DFT results

r2SCAN+U gives the (0001) surface of MnPdF4 (R-3) (remark: may be polar) a surface energy per unit area of 0.7 J/m2.
r²SCAN gives Co5SiB2 (I4/mcm, tetragonal) a volume of 9 Å^3/atom.
r2SCAN+U predicts that Lu3NiFe2O9 (Cc) has a volume of 12 Å^3/atom.
r²SCAN gives La3Co4Ni11 (Cmmm, orthorhombic) an enthalpy of formation of -0.2 eV atom⁻¹.
r²SCAN gives Ga8C (C2, monoclinic) an enthalpy of formation of 0.0 eV atom⁻¹.
AFQMC on cohesion (with the RPA's size correction) predicts that Cs2HgS2 (C2/m, monoclinic) has an E_coh (AFQMC) of 2.62 eV atom⁻¹ and a fraction of the cohesive energy due to electron correlation of 42 %.
r2SCAN+rVV10 predicts that GeV2S7 (P-3m1, trigonal) has an enthalpy of formation of -0.6 eV atom⁻¹.
r²SCAN gives LaGaO3 (P4/mbm) a theoretical smallest valence-to-conduction band separation at the same k-point of 4.12 eV. As measured, LaGaO3 (Pnma) has a band gap of 4.4 eV.
DD-r2SCANH predicts that AlF3 (P4_12_12, tetragonal) has a minimum direct energy gap less the fundamental gap with the dielectric-dependent hybrid DD-r²SCANH of 0.00 eV.
r²SCAN gives FePd5As (P4/mmm, tetragonal) a volume of 15 Å^3/atom.
r2SCAN+rVV10 predicts that ZnGa(CN2)N (P63mc) has an enthalpy of formation of -0.1 eV atom⁻¹.
r²SCAN gives the (100) surface of BiMnSiO5 (C2/c) a surface energy per unit area of 0.7 J/m2.